Computed values

## rhombohedral MgCdZn₂Te₄ [R3m]
r2SCAN+rVV10 results
formation energy: -0.63 eV per atom

## monoclinic niobyl phosphate [Cc]
r2SCAN meta-GGA results
formation energy: -2.68 eV per atom

## orthorhombic sodium magnesium hydride [Pnma]
HSE06+D3 results
formation energy: -0.27 eV per atom
observed: formation enthalpy -145 kJ/mol, or -0.301 eV per atom (from hydrogen's equilibrium pressures)

## orthorhombic ThSn₂N [Cmcm]
r2SCAN+rVV10 results
formation energy: -0.95 eV per atom

## tetragonal BaMgTe₂ [I-42d]
r2SCAN+rVV10 results
formation energy: -1.46 eV per atom

## Dy6MgSc2HfS14 [P2/m]
r2SCAN+rVV10 results
formation energy: -2.20 eV per atom

## rhombohedral Rh₃Bi₂ [R-3m]
r2SCAN meta-GGA results
formation energy: -0.07 eV per atom

## K2Cu3O2I [R-3m]
r2SCAN meta-GGA results
formation energy: -1.00 eV per atom

## tetragonal Lu₃Sc₄MgIr₈ [P4/mmm]
r2SCAN meta-GGA results
formation energy: -1.00 eV per atom

## trigonal CdGa₄ON₄ [P3m1]
r2SCAN meta-GGA results
formation energy: -0.73 eV per atom

## PbBiFeTiO6 [Pc]
r2SCAN+U results
formation energy: -2.02 eV per atom

## hexagonal PdSiO₂ [P6₃/mmc]
r2SCAN meta-GGA results
formation energy: -1.72 eV per atom

## tetragonal CuGa₂AsS₂ [I-4m2]
r2SCAN+rVV10 results
formation energy: -0.58 eV per atom

## SnBNSe [P21]
r2SCAN+rVV10 results
formation energy: -0.90 eV per atom

## monoclinic MgAlO(BO₃) [C2/m]
r2SCAN meta-GGA results
formation energy: -2.80 eV per atom

## GeSbTe [P-3m1]
r2SCAN+rVV10 results
formation energy: -0.02 eV per atom

## monoclinic BeSi₂O₅ [P2/c]
r2SCAN meta-GGA results
formation energy: -2.99 eV per atom

## SnGeC6 [P63mc]
DFT (PBEsol) results
formation energy: 1.37 eV per atom

## orthorhombic sodium tantalum oxide [Pnma]
r2SCAN meta-GGA results
formation energy: -2.90 eV per atom
observed: formation enthalpy -1378 kJ/mol (orthorhombic perovskite, powder, 298 K, oxide melt solution calorimetry with thermochemical cycle)

## Hf2Zr2Os2PdPtSb4 [C2]
r2SCAN meta-GGA results
formation energy: -0.84 eV per atom

## PtSeS [F-43m]
r2SCAN+rVV10 results
formation energy: -0.43 eV per atom

## cubic Bi₃Rh₃O₁₁ [Pn-3]
r2SCAN meta-GGA results
formation energy: -1.11 eV per atom

## Li2CuVO4 [Pmn21]
HSE06 hybrid DFT results
formation energy: -2.06 eV per atom

## orthorhombic dysprosium aluminate
r2SCAN meta-GGA results
formation energy: -3.67 eV per atom
observed: formation enthalpy -1794.6 kJ/mol, or -3.72 eV/atom (perovskite, 298 K)